* monoclinic OsHBr2Cl4 (C2/m, monoclinic), under biaxial strain of -2% in the (100) plane: HSE06+D3 volume 26 Å³/atom
* SrPb5Te6 (C2/m), +3% biaxial strain in the (001) plane: MACE-MPA-0 (machine-learned potential) volume 37 Å³/atom
* trigonal BScN2 (P-3m1, trigonal): r²SCAN+rVV10 volume 12 Å³/atom
* tetragonal WCr2PtC (P4/mmm, tetragonal), under biaxial strain of +1% in the (001) plane: HISS (remark: doubtful) volume 13 Å³/atom
* tetragonal ZrPt2Ga (P42/mmc, tetragonal): SevenNet-0 (machine-learned potential) volume 17 Å³/atom
* C4H12Br4FeP (F-43m): r²SCAN+D3(BJ) volume 15 Å³/atom
* rhombohedral ordered PbS0.5Se0.25Te0.25 (R-3m, rhombohedral), ordered R-3m structure with 40% unlike-atom pairs: GGA-PBEsol volume 28 Å³/atom
* InAl2 (P-3m1): PET-MAD-S 1.6 (machine-learned potential) volume 19 Å³/atom
* monoclinic ordered Zr0.5Ti0.5N (C2/m, monoclinic): r²SCAN volume 11 Å³/atom
* InAl2C (P63/mmc): optB88-vdW volume 15 Å³/atom
* orthorhombic Ba2HfSTe2Se (Immm, orthorhombic), under biaxial strain of +1.6% in the (010) plane: GGA-PBEsol volume 32 Å³/atom
* tetragonal CaSiN2 (P4/nmm, tetragonal): LDA volume 11 Å³/atom [expt.: CaSiN2 (Pbca): volume 12.11 Å³/atom (150 K, diffraction)]